Q: What does PET-OMat-S (machine-learned potential) give for GeSi2O6 in C2?
A: The cell volume per atom is 13.6 Å^3/atom.

Q: What does DFT-PBE give for MgZnW2O8 in P2 (+1% equibiaxial strain in (001))?
A: The longest Mg bond length in the first coordination shell is 2.219 Å and the (001) out-of-plane strain is -0.718 %.

Task: estimate the rVV10 result for GeBi2Te4 in R-3m (-3% equibiaxial strain in (0001), other strain components zero).
Answer: lowest zone-center optical phonon frequency (negative if imaginary) 32.73 cm⁻¹

Task: estimate the EAM (force field) result for WMo2 in P-3m1 (+1% equibiaxial strain in (0001)) (remark: without LO-TO splitting).
Answer: highest Γ-point phonon frequency 247 cm⁻¹

Task: estimate the DFT-PBEsol result for Fe2PtNi in I4/mmm.
Answer: density 12.51 g/cc, mean nearest-neighbour (NN) spacing 2.570 Å, a 3.635 Å, unit-cell parameter c 7.345 Å and average of the 12 shortest interatomic distances from the Pt site 2.579 Å

Task: estimate the PBE+D3 result for Li2GaAlO4 in C2/m (+2% equibiaxial strain in (001)).
Answer: E_strained − E_unstrained 5.312 meV per atom and average in-plane stress (tensile positive) 4.742 GPa

Task: estimate the PET-OMAD-S (machine-learned potential) result for AlB2-type yttrium disilicide (+3% equibiaxial strain in (0001)) (remark: without LO-TO splitting).
Answer: highest Γ-point phonon frequency 349 cm⁻¹

Q: What does RPBE give for ScLuAlInO6 in R3?
A: The calculated Eg (direct) is 3.707 eV.

In experiments on unstrained TiSi2 (C49, Cmcm), the band gap is 0 eV (metallic, no gap).
Task: estimate the DFT (LDA) result for C49 titanium disilicide (uniaxial [010] strain of +1.5%).
Answer: calculated bandgap energy 0.00 eV

Experimentally, KFeCl4 (P21) has a volume of 29.37 Å³/atom (293 K, diffraction).
Task: estimate the DFT-PBEsol result for potassium tetrachloridoferrate(III) (KFeCl4) in P21/c (spin polarization neglected) (remark: doubtful: it relaxed to a cell whose proportions differ from the given one's by over 8%).
Answer: cell volume per atom 26.0 Å^3/atom

Task: estimate the MACE-MPA-0 (machine-learned potential) result for Mg2Cu3Zn in R-3m.
Answer: cell volume per atom 15.0 Å^3/atom

Task: estimate the DFT-PBE result for VNbS2Se2 in P3m1.
Answer: magnetization M 0.15 μ_B/atom

Task: estimate the WC result for TlGaBi2 in P4/mmm (at 6 GPa).
Answer: calculated bandgap energy 0.00 eV

In experiments on NiCrO4 (Cmcm), a = 5.484, b = 8.22, c = 6.127 Å (diffraction, on the paper's own axes).
Q: What does DFT (r2SCAN) give for nickel(II) chromate (NiCrO4) in Cmcm (uniaxial [100] strain of -0.5%)?
A: The a is 5.442 Å, the length of lattice vector b is 8.174 Å, the unit-cell parameter c is 6.121 Å, the density is 4.261 g/cc, the mean nearest-neighbour (NN) spacing is 1.713 Å and the d_min(Ni–first shell) is 1.976 Å.

Task: estimate the GFN1-xTB (tight binding) result for zinc-blende CuCl in F-43m (+3% uniaxial strain along [110]).
Answer: lowest zone-center optical phonon frequency (negative if imaginary) 210.2 cm⁻¹

Task: estimate the GFN1-xTB (tight binding) result for WMoS2Se2 in P-6m2 (+1% equibiaxial strain in (0001), other strain components zero) (remark: doubtful: it relaxed to a cell whose proportions differ from the given one's by over 8%).
Answer: E_strained − E_unstrained 2.173 meV per atom and average in-plane stress (tensile positive) 1.891 GPa

Task: estimate the DFT (LDA) result for La2SSe2 in P-6m2 (-1% equibiaxial strain in (10-10)).
Answer: cell volume per atom 32.7 Å^3/atom

Task: estimate the DFT (LDA) result for Ca2PBr in P-6m2.
Answer: Voigt–Reuss–Hill shear modulus 11.78 GPa, Hill-averaged Young's modulus 32.16 GPa, elastic tensor component C11 49.88 GPa, elastic tensor component C12 45.98 GPa and elastic tensor component C13 9.61 GPa

Task: estimate the DFT-PBEsol result for Cs4GaNbCl12 in R-3m.
Answer: hole effective mass mh* harmonically averaged over directions 2.869 m₀

Q: What does optB88-vdW give for TaNbS4 in P-3m1 (remark: doubtful)?
A: The DOS near EF (about ±0.4 eV) is 0.652 states/eV per atom.

Q: What does DFT (r2SCAN) give for SnGeS2 in Pmc21 (remark: doubtful: it includes the strain energy of another functional's geometry)?
A: The ΔHf is -0.37 eV per atom.

Q: What does RPBE give for Mn2FeNi3 in Pmmm (shear strain of +4.5% between the [010] and [100] directions)?
A: The calculated bandgap energy is 0.00 eV.

Q: What does DFT-PBE give for Cu6SeS5 in P3m1?
A: The DOS near EF (about ±0.4 eV) is 0.335 states/eV per atom.

Q: What does MACE-MPA-0 (machine-learned potential) give for Ti2RhAl in P4/mmm (remark: doubtful: it relaxed to a cell whose proportions differ from the given one's by over 8%)?
A: The Voigt–Reuss–Hill shear modulus is 34.71 GPa, the Hill-averaged Young's modulus is 96.57 GPa, the elastic tensor component C11 is 159.5 GPa, the elastic tensor component C12 is 141.4 GPa, the elastic tensor component C13 is 135.6 GPa and the elastic tensor component C33 is 187.5 GPa.